Calculated properties

## ferroelectric Sn2P2S6
r2SCAN0 results
remark: it relaxed far from the starting structure
lattice constant a: 6.581 Å
lattice constant b: 7.572 Å
lattice constant c: 12.099 Å
cell angle β: 124.02 degrees
observed: a = 6.523 Å (293 K, X-ray powder diffraction, on the paper's own axes)